Computed values

DFT-PBE run on Ba₃GeO₅ (I4/mcm), under biaxial strain of +1.5% in the (001) plane finished: volume = 18.2 Å³ per atom
AM05 run on CdO₄Sn₂Zn (P4/mmm) finished: volume = 14.0 Å³ per atom
MACE-MPA-0+D3(BJ) (machine-learned potential) run on CuNbO₃ (R-3) finished: volume = 11.6 Å³ per atom [experiment: CuNbO3 (C2/m): volume = 13.54 Å³/atom (diffraction)]
PET-OMat-S (machine-learned potential) run on La3FeAl2O9 (P4/mmm), +2.4% biaxial strain in the (001) plane finished: volume = 11.7 Å³ per atom